With GGA-PBEsol, we obtain for AuAs3 in P4/mmm a mass per unit volume of 8.941 g/cm^3, an average nearest-neighbour interatomic distance of 2.630 angstrom, a cell parameter a of 2.712 angstrom, a lattice parameter c of 10.65 angstrom and an average As-site bond length (first coordination sphere) of 2.687 angstrom.

Calculations on ordered Mg0.125Zn0.875O in R3m (-1% biaxial strain in the (10-10) plane) with rigid-ion Morse (force field) yield a ΔE vs. the undeformed cell of 1.287 meV atom⁻¹ and an avg. in-plane stress (+ = tension) of -1.754 GPa.

With PET-OMat-S (machine-learned potential), we obtain for HfTi2VSi4 in Pmmm a Hill shear modulus of 47.44 GPa and a Hill Young's modulus E_H of 127.2 GPa.

With PET-OMat-S (machine-learned potential), we obtain for PdCoTe4 in P2/m a lowest zone-center optical phonon frequency (negative if imaginary) of 71.97 cm-1.

Calculations on NaCl-type RbBr with GGA-PBEsol yield an electron band mass of 0.37 m₀.

With GGA-PBEsol, we obtain for B2 AlNi (at 3 GPa) an average volume per atom of 11.5 A^3/atom. When AlNi (Pm-3m) at ambient pressure is measured, the volume is 11.96 Å³/atom (diffraction).

With r²SCAN, we obtain for ordered Ba0.5Ca0.5 in Pm-3m a density of states within about 0.2 eV of the Fermi energy of 1.690 states/eV per atom and a mean Fermi speed of 2.314 10⁵ m/s.

With GGA-PBE, we obtain for Li4NCl in R-3m a ΔE_f of -0.87 eV per atom.

With rSCAN, we obtain for a 2D sheet of ordered Sn0.5Ge0.5Bi2Te4 an E_vac − E_CBM of 4.21 eV.

With r²SCAN, we obtain for ordered Cd0.5Hg0.5S in P-4m2 a theoretical smallest direct gap of 0.607 eV.

With rev-vdW-DF2, we obtain for Bi2CoAlO6 in Pmm2 (-1.6% biaxial strain in the (001) plane) (remark: not the ground state) a longest Bi–X distance (X = first-shell neighbor) of 2.321 angstrom and an out-of-plane strain ε_⊥ for the (001) orientation of 1.758 %.

Calculations on WCS in C2/m (at 5 GPa) with rev-vdW-DF2 yield a density of states within about 0.2 eV of the Fermi energy of 0.387 states/eV per atom.

Calculations on ordered Sn0.5Ge0.5C4 in R3m with GFN1-xTB (tight binding) yield a K_0 of 281 GPa.

With PET-OMat-S (machine-learned potential), we obtain for TiNb in Cmmm a ΔE_f of 0.04 eV per atom.

With PET-OMAD-S (machine-learned potential), we obtain for Zr2VNb2N5 in R3m a lowest zone-center optical phonon frequency (negative if imaginary) of 104.3 cm-1.

With GGA-PBEsol, we obtain for Ru4Ir in Cm a smallest first-neighbour distance of iridium of 2.627 angstrom and a longest Ir–X distance (X = first-shell neighbor) of 2.728 angstrom.